DFT results

UAu2B2C (I4/mmm)
functional: PBEsol+SOC
density of states within about 0.4 eV of the Fermi level: 0.996 states/eV per atom
largest spin moment on one atom: 1.684 μB
largest orbital moment on one atom, in size: 2.138 μB

Al₆Ru₅Pt (#65)
functional: DFT (PBEsol)
volume: 13.2 Å³ per atom

NiFeHfSi₂ (#119)
functional: HSE06 hybrid DFT
density of states within about 0.2 eV of the Fermi level: 0.268 states/eV per atom

C₁₂H₁₆Cl₄N₂O₆Pt (#2)
functional: rVV10
volume: 11.1 Å³ per atom
expt.: volume 11.36 Å³/atom (173 K, diffraction)

K2NaFeBr6 (Fm-3m)
functional: r2SCAN meta-GGA
remark: not the ground state
largest spin moment on one atom: 3.999 μB

ScLiK₂Br₆ (#87)
functional: r2SCAN meta-GGA
calculated band gap: 3.56 eV

RbScGaF7 (Amm2), -2.4% uniaxial strain along [001]
functional: MACE-MPA-0 (machine-learned potential)
volume: 13.9 Å³ per atom

Zn₅Hg₂S₇ (#160)
functional: HISS
calculated band gap: 1.83 eV

Nb₄ScZrHf₂ (#35), ordering with Cmm2 symmetry, 0% of pairs unlike
functional: r2SCAN meta-GGA
lattice constant a: 3.370 Å
lattice constant b: 5.057 Å
lattice constant c: 19.16 Å
density: 8.797 g/cm³
mean distance to the nearest neighbour: 2.794 Å

ordered Zn₀.₇₅Hg₀.₂₅Se (#42), Amm2 ordering
functional: HSE06 hybrid DFT
density: 6.022 g/cm³
mean distance to the nearest neighbour: 2.493 Å
lattice constant a: 8.228 Å
lattice constant b: 8.230 Å
lattice constant c: 11.61 Å

Sc₂CI₂ (#164)
functional: LDA (VWN)
calculated band gap: 0.00 eV

Cu2Au3Sb (Cmmm)
functional: DFT (PBEsol)
formation energy: 0.05 eV per atom

α-Bi₂SeO₅
functional: sX-LDA
calculated smallest direct gap: 3.813 eV

Ga₂NbV₂ (#127)
functional: r2SCAN meta-GGA
density of states within about 0.2 eV of the Fermi level: 0.474 states/eV per atom

NpCuSbO (P4/nmm)
functional: MVS
density of states within about 0.2 eV of the Fermi level: 0.434 states/eV per atom
spin polarisation near the Fermi level: 59.54 %
largest spin moment on one atom: 3.556 μB

AlI₂Br (#12)
functional: rev-vdW-DF2
volume: 40.5 Å³ per atom

RuTa₁₅ (#221), at 10 GPa
functional: SCAN+rVV10
density of states within about 0.4 eV of the Fermi level: 1.088 states/eV per atom

ZrSn₂S₄Te₂ (#164)
functional: r2SCAN meta-GGA
density of states within about 0.2 eV of the Fermi level: 0.252 states/eV per atom

ordered HgSi₀.₂₅Ge₀.₇₅ (#160)
functional: r2SCAN-L
density of states within about 0.2 eV of the Fermi level: 0.442 states/eV per atom

ordered Sn₀.₅Si₀.₅O₂ (#47)
functional: DFT (PBEsol)
lowest optical phonon at the zone centre (negative if imaginary): -191.8 cm⁻¹
mean electronic relative permittivity: 4.084
long-wavelength refractive index (mean over directions): 2.021

HgCd₂ZnLa₄Si₄ (#5), at 3 GPa
functional: r2SCAN meta-GGA
volume: 23.6 Å³ per atom

LiCrS2 (C2/m), at 6 GPa
functional: DFT (PBEsol)
lattice constant a: 5.679 Å
lattice constant b: 3.373 Å
lattice constant c: 5.767 Å
density: 3.700 g/cm³
mean distance to the nearest neighbour: 2.369 Å
expt.: LiCrS2 (ordered NiAs type, P-3m1) at ambient pressure: density 3.26 g/cm³ (X-ray density, X-ray diffraction)

C₄H₉As₇ (#11)
functional: MS0
density of states within about 0.4 eV of the Fermi level: 0.091 states/eV per atom

Ir₂MoMg (#123)
functional: r2SCAN meta-GGA
formation energy: -0.36 eV per atom

Hg₂AuAg₃O₈ (#2), uniaxial [100] strain of +1%
functional: HSE06 hybrid DFT
calculated smallest direct gap: 2.017 eV
energy relative to the unstrained cell: 0.309 meV/atom
uniaxial stress, positive in tension: 0.927 GPa

Pd₃CrAs₂ (#72)
functional: PET-OMat-S (machine-learned potential)
volume: 15.7 Å³ per atom

Al₂Ru (#139), uniaxial [001] strain of +0.5%
functional: SG4
energy relative to the unstrained cell: 0.215 meV/atom
uniaxial stress, positive in tension: 1.071 GPa

Ba₄SbTe₂I (#139)
functional: r2SCAN meta-GGA
remark: doubtful
electron effective mass: 0.36 electron masses

RuCrV₆ (#123)
functional: HSE06 hybrid DFT
calculated band gap: 0.00 eV

C₂₂H₂₅Br₂NO₂S₂Pb (#2)
functional: RS-DDH
calculated smallest direct gap: 3.533 eV

La₂YO₄Cl (#123)
functional: HSE12s
volume: 18.3 Å³ per atom

Sn₃MnO₈ (#166)
functional: HSE06+BSE
binding energy of the lowest direct exciton: 1.185 eV
energy of the lowest bright exciton: 2.049 eV